Nb3Sb (Pm-3n): calculated and measured properties

Volume: calculated: HSE06 18.14 Å³/atom; SevenNet-l3i5 (machine-learned potential) 18.74 Å³/atom; optB86b-vdW 18.27 Å³/atom; WC 17.97 Å³/atom; AM05 17.85 Å³/atom; CHGNet 0.3.0 (machine-learned potential) 18.89 Å³/atom; PET-OMAD-S (machine-learned potential) 17.98 Å³/atom; PW91 18.47 Å³/atom; r2SCAN 18.41 Å³/atom; PBE 18.53 Å³/atom; optB88-vdW 18.9 Å³/atom; PBEsol 17.95 Å³/atom; LDA 17.6 Å³/atom; LAK 19.41 Å³/atom | expt.: 18.19 Å³/atom (diffraction); 18.24 Å³/atom (diffraction)
Band gap: calculated: PBEsol 0.00 eV; MS2 0.00 eV; WC 0.00 eV; AM05 0.00 eV; MS-B86bl 0.00 eV; RPBE 0.00 eV; LDA 0.00 eV; PBE 0.00 eV; r2SCAN+rVV10 0.00 eV; rSCAN 0.00 eV; optB86b-vdW 0.00 eV; vdW-DF3-opt2 0.00 eV; HSE06 0.00 eV; r2SCAN 0.00 eV | expt.: 0 eV (a metal, no gap)
Highest zone-center phonon (calculated without LO-TO splitting): calculated: CHGNet 0.3.0 (machine-learned potential) 150.6 cm⁻¹; PBE 232 cm⁻¹; LDA 248.7 cm⁻¹; PET-OMAD-S (machine-learned potential) 232.9 cm⁻¹; PBEsol 248.1 cm⁻¹; r2SCAN 241 cm⁻¹ | expt.: 264.6 cm⁻¹ (single crystal, 33 K, Raman scattering)